When Zn3In2Se6 (R3) (+2.25% uniaxial strain along [11-20]) is calculated with HSE12, the calculated smallest direct gap is 2.184 eV. We ran WC on rosiaite-type lead metaantimonate (under an applied pressure of 7.5 GPa) and found that its volume is 14.0 Å³/atom. As measured, PbSb2O6 (P-31m) at ambient pressure has a volume of 14.54 Å³/atom (diffraction). When coesite (silicon(IV) oxide) (C2/c, monoclinic) ([001] axis strained uniaxially by -0.8%) is calculated with r²SCAN (remark: doubtful: a label or description may not fit the structure that was computed), the calculated smallest direct gap is 6.731 eV. Measurements on unstrained SiO2 (P42/mnm) find an optical gap of 8.75 eV (single crystal, 290 K, optical absorption threshold). We ran DFT-LDA on hexagonal Al<sub>3</sub>NiFe<sub>2</sub>U<sub>3</sub> (P-62m, hexagonal) and found that its density of states within about 0.2 eV of the Fermi level is 1.764 states/eV per atom, its spin polarisation near the Fermi level is 45.21 % and its largest spin moment on one atom is 0.996 μB. We ran BLYP on tetragonal Ni<sub>2</sub>PtTa (P4/mmm, tetragonal) and found that its formation energy is -0.36 eV/atom. We ran GGA-PBEsol on Sr2HfTiSe6 (P4mm) (at 0.5 GPa) and found that its volume is 25.9 Å³/atom. When 2H-barium nickel trioxide is calculated with PBEsol+DMFT, the largest lasting moment of a d shell in the paramagnet is 0.027 μB and the largest instantaneous moment of a d shell is 1.178 μB. When monoclinic Ca<sub>4</sub>GeTe<sub>2</sub>S<sub>3</sub> (C2, monoclinic) ([100] axis strained uniaxially by -1.6%) is calculated with HSE, the longest distance from S to its first shell of neighbours is 3.058 Å and the mean transverse strain is 0.341 %. We ran HSE on tetragonal W<sub>2</sub>Zr<sub>3</sub> (I4/mmm, tetragonal) and found that its calculated band gap is 0.00 eV. We ran MACE-MPA-0 (machine-learned potential) on tetragonal ordered ZnSe<sub>0.2</sub>Te<sub>0.8</sub> (I-4m2, tetragonal) and found that its volume is 28.6 Å³/atom. When C38-type manganese aluminum germanide ([100] axis strained uniaxially by -0.5%) is calculated with HSE (remark: doubtful), the energy relative to the unstrained cell is 0.127 meV/atom and the uniaxial stress, positive in tension is -0.628 GPa. When BaSiF6 (Fm-3m) is calculated with MGGAC, the calculated smallest direct gap is 8.395 eV. We ran r²SCAN on Mo5Pt3Ni2 (Cm) (at 10 GPa) and found that its volume is 13.9 Å³/atom. We ran LDA+SOC on hexagonal ZrSSe (P6<sub>3</sub>mc, hexagonal) (with the lattice vectors of SnSSe) and found that its electron effective mass is 0.66 m_e. When N (P42/mnm) is calculated with GW (G₀W₀@HSE06), the calculated band gap is 13.63 eV. Measurements on N2 (Pa-3) find an optical gap of 8.5 eV (film, 6 K, VUV absorption). We ran r2SCAN+D3(BJ) on monoclinic ordered GaTe<sub>0.625</sub>Se<sub>0.375</sub> (Pm, monoclinic) (ordered Pm structure with 36% unlike-atom pairs) (remark: doubtful) and found that its electron effective mass is 0.22 m_e.